Computed values

r2SCAN run on H₂Li₂PdPt (P4/mmm) finished: ρ(300 K) = 3.7 uOhm cm
PBEsol run on AsSSb₂Th₂ (P4mm) finished: ρ(300 K) = 12.0 uOhm cm
PBEsol run on Pd₅SeZn (P4/mmm) finished: ρ(300 K) = 25.4 uOhm cm
r2SCAN run on Zr6RuBi2 (P-62m) finished: ρ(300 K) = 167.2 uOhm cm
PBEsol run on H₃PdSr (Pm3̄m) finished: ρ(300 K) = 4.9 uOhm cm
r2SCAN run on PrRh₂Si₂ (I4/mmm) finished: ρ(300 K) = 24.1 uOhm cm [experiment: resistivity 85 μΩ cm (ThCr2Si2-type body-centred tetragonal, single crystal, in the basal plane, 300 K, ac four-probe)]
r2SCAN run on ThCr2Si2-type Co₂Si₂Sr (I4/mmm) finished: ρ(300 K) = 15.3 uOhm cm
PBEsol run on Ta2Se (P4/nmm) finished: ρ(300 K) = 93.0 uOhm cm
PBEsol run on CLu₄N₂Sn (P3m1) finished: ρ(300 K) = 38.7 uOhm cm
r2SCAN run on B₃HY₂ (R3̄m) finished: ρ(300 K) = 24.1 uOhm cm
r2SCAN run on AsLuSTh (R3m) finished: ρ(300 K) = 42.1 uOhm cm
PBEsol run on PtZn₂ (P4/mmm) finished: ρ(300 K) = 5.0 uOhm cm